Cd1 Ni4 Yb1 (#216), biaxially strained by -1% in the (111) plane / r2SCAN / cell parameter a: 6.901 Å / crystallographic density Dx: 10.52 g/cm3 / average distance from each atom to its closest neighbor: 2.562 Å / shortest Yb nearest-neighbour distance: 2.848 Å / longest Yb–neighbour distance in the first coordination sphere: 3.008 Å / (111) out-of-plane strain: 0.752 % [expt.: unstrained Cd1 Ni4 Yb1 (F-43m): a = 6.975 Å (single crystal, 295 K, powder XRD with Si standard)]
Ag2 Pb1 S4 Zn1 (#82), biaxially strained by -0.5% in the (001) plane / r2SCAN / cell parameter a: 5.809 Å / c lattice constant: 11.22 Å / crystallographic density Dx: 5.409 g/cm3 / average distance from each atom to its closest neighbor: 2.413 Å / shortest Ag nearest-neighbour distance: 2.540 Å / longest Ag–neighbour distance in the first coordination sphere: 2.542 Å
Ag1 Se2 Y1 (#113) / r2SCAN / cell parameter a: 6.780 Å / c lattice constant: 4.282 Å / crystallographic density Dx: 5.984 g/cm3 / average distance from each atom to its closest neighbor: 2.749 Å [expt.: Ag1 Se2 Y1 (orthorhombic, AgErSe2 type, P212121): density 5.79 g/cm³ (X-ray density)]
Mg1 O3 Si1 (#72) / r2SCAN / cell parameter a: 9.487 Å / b lattice parameter: 10.76 Å / c lattice constant: 5.468 Å / crystallographic density Dx: 2.390 g/cm3 / average distance from each atom to its closest neighbor: 1.682 Å / shortest Si nearest-neighbour distance: 1.614 Å [expt.: Mg1 O3 Si1 (enstatite (orthorhombic pyroxene), Pbca): density 3.198 g/cm³ (single crystal, 298 K)]
ScGaAl2N4 (Cmmm), +2.4% uniaxial strain along [100] / r2SCAN / cell parameter a: 6.100 Å / b lattice parameter: 8.314 Å / c lattice constant: 3.012 Å / crystallographic density Dx: 4.883 g/cm3 / average distance from each atom to its closest neighbor: 2.065 Å / shortest Ga nearest-neighbour distance: 2.023 Å
Ca1 In1 Rh2 Si1 (#107), at 5 GPa / r2SCAN / cell parameter a: 4.169 Å / c lattice constant: 10.49 Å / crystallographic density Dx: 7.083 g/cm3 / average distance from each atom to its closest neighbor: 2.536 Å / average In-site bond length (5 nearest neighbors): 2.626 Å
Cs1 F4 O2 Os1 Rb1 (#8) / r2SCAN / cell parameter a: 10.43 Å / b lattice parameter: 6.256 Å / c lattice constant: 4.896 Å / crystallographic density Dx: 5.374 g/cm3 / average distance from each atom to its closest neighbor: 2.139 Å / angle β between the conventional lattice vectors a and c: 90.64 deg
Cu2 Ge1 Te3 (#44) / r2SCAN / cell parameter a: 4.288 Å / b lattice parameter: 12.65 Å / c lattice constant: 5.932 Å / crystallographic density Dx: 6.013 g/cm3 / average distance from each atom to its closest neighbor: 2.567 Å [expt.: a = 4.212 Å (X-ray powder diffraction, on the paper's own axes); Cu2 Ge1 Te3 (phase not stated): density 5.92 g/cm³]
Br4 Cs1 Li2 Rb1 (#38) / HSE06 / cell parameter a: 7.798 Å / b lattice parameter: 4.434 Å / c lattice constant: 15.59 Å / crystallographic density Dx: 3.399 g/cm3 / average distance from each atom to its closest neighbor: 2.799 Å / average distance between Br and its 2 nearest neighbours: 2.551 Å
B-Nb2O5 (#15) / r2SCAN / cell parameter a: 12.79 Å / b lattice parameter: 4.893 Å / c lattice constant: 5.578 Å / crystallographic density Dx: 5.224 g/cm3 / average distance from each atom to its closest neighbor: 1.857 Å / angle β between the conventional lattice vectors a and c: 104.6 deg [expt.: a = 12.73 Å (crystal structure determination, on the paper's own axes), density 5.29 g/cm³ (B, X-ray)]
anticotunnite Li2O, uniaxial strain ∥ [010]: -0.5% / r2SCAN / cell parameter a: 5.057 Å / b lattice parameter: 3.074 Å / c lattice constant: 5.818 Å / crystallographic density Dx: 2.194 g/cm3 / average distance from each atom to its closest neighbor: 1.937 Å / shortest O nearest-neighbour distance: 1.933 Å [expt.: unstrained Li2O (Fm-3m): density 2.013 g/cm³ (given as specific gravity)]
Se1 Te6 Zn7 (#160) / r2SCAN / cell parameter a: 4.282 Å / c lattice constant: 73.32 Å / crystallographic density Dx: 5.572 g/cm3 / average distance from each atom to its closest neighbor: 2.603 Å
Au1 Ca1 Li1 (#44), at 1.5 GPa / r2SCAN / cell parameter a: 4.454 Å / b lattice parameter: 7.418 Å / c lattice constant: 7.691 Å / crystallographic density Dx: 6.378 g/cm3 / average distance from each atom to its closest neighbor: 2.775 Å / shortest Li nearest-neighbour distance: 2.596 Å
Br2 Fr2 K2 O1 (#139) / HSE06 / cell parameter a: 5.361 Å / c lattice constant: 18.44 Å / crystallographic density Dx: 4.387 g/cm3 / average distance from each atom to its closest neighbor: 2.968 Å / average distance between Br and its 9 nearest neighbours: 3.730 Å
Hf1 Pt1 Se6 Sn1 (#146) / r2SCAN+D3(BJ) / cell parameter a: 6.474 Å / c lattice constant: 18.48 Å / crystallographic density Dx: 7.176 g/cm3 / average distance from each atom to its closest neighbor: 2.567 Å / shortest Pt nearest-neighbour distance: 2.531 Å / longest Pt–neighbour distance in the first coordination sphere: 2.533 Å
Hf1 S2 Se4 Zr2 (#156) / r2SCAN+D3(BJ) / cell parameter a: 3.734 Å / c lattice constant: 18.23 Å / crystallographic density Dx: 5.586 g/cm3 / average distance from each atom to its closest neighbor: 2.625 Å / shortest Hf nearest-neighbour distance: 2.551 Å / longest Hf–neighbour distance in the first coordination sphere: 2.677 Å
1T-HfS2 (P-3m1), at 4.5 GPa / r2SCAN+D3(BJ) / cell parameter a: 3.559 Å / c lattice constant: 5.522 Å / crystallographic density Dx: 6.651 g/cm3 / average distance from each atom to its closest neighbor: 2.510 Å / shortest S nearest-neighbour distance: 2.510 Å / longest S–neighbour distance in the first coordination sphere: 2.510 Å [expt.: HfS2 (CdI2 type, P-3m1) at ambient pressure: a = 3.635 Å; HfS2 (hexagonal, P-3m1) at ambient pressure: density 6.03 g/cm³ (theoretical density)]
In1 N6 Sc1 W2 (#6), biaxially strained by -3% in the (100) plane / HSE06 / cell parameter a: 5.459 Å / b lattice parameter: 3.389 Å / c lattice constant: 7.703 Å / crystallographic density Dx: 7.390 g/cm3 / average distance from each atom to its closest neighbor: 1.900 Å / shortest In nearest-neighbour distance: 2.121 Å
Cd1 Hg1 Mg2 Te4 (#156), biaxially strained by +1% in the (0001) plane / HSE06 / cell parameter a: 4.656 Å / c lattice constant: 14.91 Å / crystallographic density Dx: 5.170 g/cm3 / average distance from each atom to its closest neighbor: 2.826 Å / shortest Te nearest-neighbour distance: 2.807 Å / longest Te–neighbour distance in the first coordination sphere: 2.854 Å
alpha-Sn (#227), biaxially strained by +2% in the (111) plane / r2SCAN / cell parameter a: 6.632 Å / crystallographic density Dx: 5.409 g/cm3 / average distance from each atom to its closest neighbor: 2.851 Å / shortest Sn nearest-neighbour distance: 2.851 Å / longest Sn–neighbour distance in the first coordination sphere: 2.879 Å / (111) out-of-plane strain: -1.105 % [expt.: unstrained Sn (Fd-3m): a = 6.49 Å (293 K, semiconducting tin); unstrained Sn (grey tin, Fd-3m): density 5.75 g/cm³ (293 K)]
La2 Mg1 O6 Ti1 (#12) / HSE06 / cell parameter a: 9.607 Å / b lattice parameter: 5.522 Å / c lattice constant: 5.575 Å / crystallographic density Dx: 6.137 g/cm3 / average distance from each atom to its closest neighbor: 2.042 Å / angle β between the conventional lattice vectors a and c: 125.3 deg
B4 In1 N5 (#44) / r2SCAN / cell parameter a: 2.707 Å / b lattice parameter: 14.04 Å / c lattice constant: 3.875 Å / crystallographic density Dx: 5.141 g/cm3 / average distance from each atom to its closest neighbor: 1.625 Å / shortest In nearest-neighbour distance: 2.053 Å
Ag5 Hf1 (#123), biaxially strained by +1% in the (001) plane / r2SCAN / cell parameter a: 2.991 Å / c lattice constant: 12.12 Å / crystallographic density Dx: 11.00 g/cm3 / average distance from each atom to its closest neighbor: 2.904 Å / shortest Ag nearest-neighbour distance: 2.881 Å / longest Ag–neighbour distance in the first coordination sphere: 2.996 Å
Al1 B1 N2 (#160) / PBEsol / cell parameter a: 2.847 Å / c lattice constant: 14.01 Å / crystallographic density Dx: 3.333 g/cm3 / average distance from each atom to its closest neighbor: 1.642 Å / shortest B nearest-neighbour distance: 1.519 Å / longest B–neighbour distance in the first coordination sphere: 1.519 Å
Cr4 Ru1 (#87) / r2SCAN / cell parameter a: 6.438 Å / c lattice constant: 2.855 Å / crystallographic density Dx: 8.675 g/cm3 / average distance from each atom to its closest neighbor: 2.465 Å / shortest Cr nearest-neighbour distance: 2.443 Å / longest Cr–neighbour distance in the first coordination sphere: 2.992 Å
NiAs-type TiSe, biaxially strained by -2% in the (11-20) plane / r2SCAN / cell parameter a: 3.395 Å / c lattice constant: 6.612 Å / crystallographic density Dx: 6.254 g/cm3 / average distance from each atom to its closest neighbor: 2.567 Å / shortest Ti nearest-neighbour distance: 2.567 Å / longest Ti–neighbour distance in the first coordination sphere: 2.586 Å [expt.: unstrained TiSe (NiAs type, P63/mmc): a = 3.572, c = 6.205 Å]
Ac2 I1 N1 Se1 (#12) / r2SCAN / cell parameter a: 16.65 Å / b lattice parameter: 4.297 Å / c lattice constant: 9.996 Å / crystallographic density Dx: 6.987 g/cm3 / average distance from each atom to its closest neighbor: 2.824 Å / angle β between the conventional lattice vectors a and c: 116.4 deg
C2 Ge2 Si3 Sn1 (#25) / PBEsol / cell parameter a: 3.132 Å / b lattice parameter: 3.798 Å / c lattice constant: 10.98 Å / crystallographic density Dx: 4.731 g/cm3 / average distance from each atom to its closest neighbor: 2.063 Å
Hf2 N2 S1 (#71), uniaxial strain ∥ [010]: -2.4% / PBEsol / cell parameter a: 3.514 Å / b lattice parameter: 4.024 Å / c lattice constant: 11.47 Å / crystallographic density Dx: 8.539 g/cm3 / average distance from each atom to its closest neighbor: 2.207 Å / shortest Hf nearest-neighbour distance: 2.098 Å
Fe3 V1 Zr2 (#166), at 8 GPa / r2SCAN (remark: doubtful) / cell parameter a: 5.002 Å / c lattice constant: 12.03 Å / crystallographic density Dx: 7.663 g/cm3 / average distance from each atom to its closest neighbor: 2.613 Å / shortest Fe nearest-neighbour distance: 2.471 Å / longest Fe–neighbour distance in the first coordination sphere: 2.915 Å
MgCdZn3O5 (R3m) / r2SCAN / cell parameter a: 3.272 Å / c lattice constant: 40.78 Å / crystallographic density Dx: 5.440 g/cm3 / average distance from each atom to its closest neighbor: 1.980 Å
Al1 Ga2 Ni2 (#164) / r2SCAN / cell parameter a: 4.015 Å / c lattice constant: 4.837 Å / crystallographic density Dx: 6.981 g/cm3 / average distance from each atom to its closest neighbor: 2.414 Å